Calculated properties

LaPbAlTiO6 (space group No. 216), +1% uniaxial strain along [001] by PBEsol => theoretical direct gap E_g,dir 2.684 eV
WHfV2O8 (space group No. 65), no spin by LDA => cell volume per atom 10 Å3/atom
Sr3HfTiO7 (space group No. 107), +2% biaxial strain in the (110) plane by PBEsol => theoretical direct gap E_g,dir 2.039 eV
Mg2STe (space group P3m1) by PBEsol => enthalpy of formation -1.1 eV/atom
ordered W0.5Mo0.5S2, two-dimensional structure by r2SCAN => valence band maximum below the vacuum level 5.9 eV
In3Ga2AlSb6 (space group No. 8) by r2SCAN => a 19.56 angstrom, cell length b 4.497 angstrom, lattice parameter c 8.992 angstrom, crystal density 5.357 g/cc, mean nearest-neighbour distance 2.720 angstrom, conventional unit-cell parameter β 103.3 °
HfMo3S8 (space group No. 187) by PBE+D3(BJ) => crystal density 5.502 g/cc, mean nearest-neighbour distance 2.435 angstrom, a 3.235 angstrom, lattice parameter c 24.07 angstrom, mean distance between the hafnium site and the 6 closest atoms 2.486 angstrom
FePb2TaO6 (space group Pmma) by PBEsol+U (remark: not the ground state) => net spin moment 0.5 μ_B/atom
ordered InSe0.5S0.5 (space group No. 164), +0.5% biaxial strain in the (0001) plane by HSE06@PBE => theoretical bandgap energy 1.2 eV
AgBi2Sb2 (space group No. 164), at 2 GPa by LDA => theoretical bandgap energy 0.0 eV
cubic BP by PET-OMAD-S (machine-learned potential) => cell volume per atom 12 Å3/atom; vs expt.: volume 11.77 Å³/atom (diffraction)
ZnSn3O4 (space group No. 123) by rev-vdW-DF2 => theoretical bandgap energy 0.0 eV
ReMoO6 (space group No. 129) by PBE => enthalpy of formation -1.8 eV/atom
GaAlO3 (space group No. 8), -1% uniaxial strain along [001] by PET-MAD-S 1.6 (machine-learned potential) => cell volume per atom 10 Å3/atom
BiSb3Se3Te3, two-dimensional structure, +2% uniaxial strain in its plane, at right angles to a shortest lattice vector by PBEsol (remark: doubtful) => electron affinity χ 4.9 eV
ordered Zr0.8Ti0.2O2 (space group No. 71) by SevenNet-l3i5 (machine-learned potential) => lowest zone-centre optic mode frequency (negative when imaginary) -210.9 cm⁻¹
La2Y2Lu2O9 (space group No. 156), +1.2% uniaxial strain along [0001] by MACE-MPA-0 (machine-learned potential) => strain energy per atom 0.753 meV per atom, uniaxial stress (+ tensile, − compressive) 1.418 GPa
ordered Si0.875Ge0.125 (space group No. 215) by r2SCAN => VRH Poisson's ratio 0.210, empirical Vickers hardness estimate 10.25 GPa, longitudinal wave speed c_L in a polycrystal 8.215 km s⁻¹, shear sound speed (polycrystalline) 4.979 km s⁻¹, Θ_D (elastic) 599.5 K
PbZnSe2 (space group I4/mcm), on the lattice of PbZnTe2 by PBE (remark: doubtful) => density of electronic states g(E) within roughly 0.2 eV on either side of the Fermi level 0.111 states/eV per atom
Co3Pd3In2Sb2 (space group No. 25) by revPBE => net spin moment 0.3 μ_B/atom
BaFe2P2Cl2 (space group No. 12) by PBEsol+U => largest atomic spin magnetic moment 2.598 μ_B
CO2 (space group No. 154) by PBEsol => cell volume per atom 7 Å3/atom; vs expt.: CO2 (Pa-3): volume 14.82 Å³/atom (150 K, diffraction)
body-centered cubic Ni, at 5 GPa by LDA => cell volume per atom 10 Å3/atom; vs expt.: Ni (Fm-3m) at ambient pressure: volume 10.94 Å³/atom (293 K, diffraction)
PtPd (space group R-3m), on the lattice of FePd by PBE => density of electronic states g(E) within roughly 0.2 eV on either side of the Fermi level 1.651 states/eV per atom, Fermi velocity averaged over the Fermi surface 3.817 10⁵ m/s